{"formula": "MoCr2C2", "sg": "Cmcm", "xc": "DFT-r2SCAN", "mass per unit volume [g/cm^3]": 7.21, "formation energy ΔEcp relative to the most competing phases [meV atom⁻¹]": 136, "cohesive energy per atom [eV atom⁻¹]": 5.50, "D(EF) [per eV per atom]": 0.62}
{"formula": "NaPbBiTe3", "sg": "Cm", "xc": "r2SCAN+rVV10", "V/N [Å³/atom]": 33.0}
{"formula": "YWO3N", "sg": "Pc", "xc": "r2SCAN+rVV10", "E_form [eV atom⁻¹]": -2.59}
{"formula": "FeAuF6", "sg": "Fm-3m", "xc": "r2SCAN+U", "V/N [Å³/atom]": 16.1}
{"formula": "Pm2AsS", "sg": "I41/amd", "xc": "r2SCAN+rVV10", "remark": "4f levels left out", "calculated Eg (F-filled) [eV]": 0.35}
{"formula": "EuMg2SbO6", "sg": "R3", "xc": "DFT-r2SCAN", "largest atom-resolved magnetic moment [μB]": 5.92, "net magnetization [T]": 0.59, "energetic preference for ferromagnetism over the lowest-lying alternative ordering [meV per magnetic atom]": 1}
{"formula": "Pb3HgS4", "sg": "Amm2", "xc": "DFT-r2SCAN", "net spin moment [μ_B/atom]": 0.00}
{"formula": "ScNiBeAl", "sg": "F-43m", "xc": "DFT-PBE", "E_form [eV atom⁻¹]": -0.42}
{"formula": "TlSmTe2", "sg": "R-3m", "xc": "DFT-HSE06", "remark": "4f levels left out", "calculated electronic band gap [eV]": 0.92}
{"formula": "KNaBe2N2", "sg": "Aea2", "xc": "DFT-r2SCAN", "V/N [Å³/atom]": 13.2}
{"formula": "FeScO3", "sg": "P63cm", "xc": "r2SCAN+U", "largest atom-resolved magnetic moment [μB]": 3.85, "net magnetization [T]": 0.00, "energetic preference for ferromagnetism over the lowest-lying alternative ordering [meV per magnetic atom]": -179, "experiment": "FeScO3 (R3c): ordered moment = 3.71 μB (for Fe, roughly, at 5 K)"}
{"formula": "Hf7Sn3O20", "sg": "Pc", "xc": "r2SCANh", "calculated smallest direct gap [eV]": 4.62, "mass per unit volume [g/cm^3]": 9.21, "formation energy ΔEcp relative to the most competing phases [meV atom⁻¹]": 37}
{"formula": "FeCr(BO3)2", "sg": "R-3", "xc": "r2SCAN, from the elastic constants", "compressional wave speed in the polycrystal [km/s]": 9.13, "vt (polycrystal) [km/s]": 5.15, "ΘD (elastic) [K]": 816}
{"formula": "Zr2MnGa3", "sg": "P63/mmc", "xc": "DFT-r2SCAN", "calculated electronic band gap [eV]": 0.00}
{"formula": "K2MgCrF6", "sg": "P42/mmc", "xc": "r2SCAN+U", "current spin polarization along the optimal direction [%]": 0.0, "maximal altermagnetic spin-splitting energy [eV]": 0.00, "average AM spin splitting [eV]": 0.000, "altermagnetic (AM) stabilisation energy ΔE = min(E_non-AM) − min(EAM) [meV per magnetic atom]": -6.7}
{"formula": "Mn3SbN", "sg": "P-4m2", "xc": "DFT-r2SCAN", "remark": "with spin-orbit coupling", "formation energy ΔEcp relative to the most competing phases [meV atom⁻¹]": 31}
{"formula": "Ga4SnTeSe4", "sg": "R3m", "xc": "DFT-HSE06", "calculated smallest direct gap [eV]": 0.81}
{"formula": "BaCoN", "sg": "P63/mmc", "xc": "r2SCAN+rVV10", "mass per unit volume [g/cm^3]": 4.90, "formation energy ΔEcp relative to the most competing phases [meV atom⁻¹]": 19, "cohesive energy per atom [eV atom⁻¹]": 4.55}
{"formula": "SrAuGe3", "sg": "I4mm", "xc": "DFT-r2SCAN", "mass per unit volume [g/cm^3]": 7.69, "cohesive energy per atom [eV atom⁻¹]": 3.78, "D(EF) [per eV per atom]": 0.25}
{"formula": "Ca2MnO3", "sg": "Fddd", "xc": "DFT-HSE06", "V/N [Å³/atom]": 12.8}
{"formula": "Rb4AsTe4", "sg": "P3", "xc": "r2SCAN+rVV10", "mass per unit volume [g/cm^3]": 4.15, "cohesive energy per atom [eV atom⁻¹]": 2.68}
{"formula": "FeAl3", "sg": "P63/mmc", "xc": "DFT-r2SCAN", "net spin moment [μ_B/atom]": 0.00}
{"formula": "AgAl5Se8", "sg": "P-42m", "xc": "DFT-r2SCAN", "V/N [Å³/atom]": 25.0}
{"formula": "LaWN3", "sg": "Pna21", "xc": "r2SCANh", "V/N [Å³/atom]": 12.9}